Computed values

Compound, Symmetry, Theory, Remark, Enthalpy of formation [eV/atom], observed
Sc4NiPt3Pd4Zn2Cd2, No. 42, DFT-r2SCAN, -, -0.80, -
Ba5Mg, No. 12, DFT-r2SCAN, -, 0.02, -
Hg2Sn4TeSSe4, Cmmm, DFT-r2SCAN, -, -0.29, -
ordered Mg0.25Cd0.75O, No. 47, SevenNet-0 (machine-learned potential), -, -1.41, -
TaNiSi, No. 189, DFT-r2SCAN, -, -0.61, -
Li2AlGaSeTe3, P1, DFT-HSE06, -, -0.88, -
Mg3Zr4, No. 176, mBEEF, doubtful: it includes the strain energy of another functional's geometry, 0.02, -
Sr6Cu5AgZn6, P-6, BEEF-vdW, doubtful: it includes the strain energy of another functional's geometry, -0.16, -
Hf2CuGa2, No. 127, DFT-PBEsol, -, -0.44, -
ordered Cd0.8Hg0.2S0.4Te0.2Se0.4, No. 8, PET-OMAD-S (machine-learned potential), -, -0.46, -
KCaBiI6, No. 149, DFT-HSE06, -, -1.28, -
Li2CaGe, Fm-3m, MACE-MPA-0 (machine-learned potential), -, -0.43, -
CsBr3, No. 62, r2SCAN+SOC, doubtful: it includes the strain energy of another functional's geometry, -1.24, "formation enthalpy = -432.6 kJ/mol (298.15 K, National Bureau of Standards evaluation of measurements)"
Pd5AuAl6, P2/m, DFT-PBEsol, -, -0.81, -
Zr3Ti3Sn2Pb, No. 189, OFR2, doubtful: it includes the strain energy of another functional's geometry, -0.39, -
Rb2InBiBr5Cl, P1, DFT-PBEsol, -, -1.30, -
Mn4NiAuN2, No. 187, DFT-PBEsol, -, -0.22, -
BaPbZr2O6, No. 44, SevenNet-l3i5 (machine-learned potential), -, -2.83, -
Cr2CuAgSbS6, C2, DFT (LDA), doubtful: it includes the strain energy of another functional's geometry, -0.37, -
La2Zn7Ag, No. 38, DFT-PBEsol, -, -0.28, -
Y3IrPd2Al3, No. 189, DFT (LDA), doubtful: it includes the strain energy of another functional's geometry, -0.91, -
Zr2V2Cu3AgGa8, No. 42, DFT-PBEsol, -, -0.21, -
Ag4MoWO8, F-43m, DFT-r2SCAN, -, -1.37, -
ordered Sn0.4Si0.2Ge0.4, No. 12, TM, doubtful: it includes the strain energy of another functional's geometry, 0.12, -
Ta5VMo4, P4/mmm, DFT-HSE06, doubtful: it includes the strain energy of another functional's geometry, -0.16, -
BaMgAg, No. 62, r2SCAN+SOC, doubtful: it includes the strain energy of another functional's geometry, -0.20, -
orthorhombic Pd2Sn, -, BLYP, doubtful: it includes the strain energy of another functional's geometry, -0.28, -
As2Se3, No. 62, revTPSS, doubtful: it includes the strain energy of another functional's geometry, -0.11, "As2Se3 (P21/c): formation enthalpy = -86.11 kJ/mol (powder, 298.15 K, fluorine combustion calorimetry)"
Ag2CdGeSe2Te2, No. 42, MACE-MPA-0+D3(BJ) (machine-learned potential), -, -0.17, -
ordered Mg0.25Zn0.5Hg0.25S0.25Te0.75, No. 6, DFT-r2SCAN, doubtful: it includes the strain energy of another functional's geometry, -0.65, -
AlBiS2, No. 166, PET-OMAD-S (machine-learned potential), -, -0.81, -
Rh4Ni3PtGe4, No. 215, DFT-PBEsol, -, -0.35, -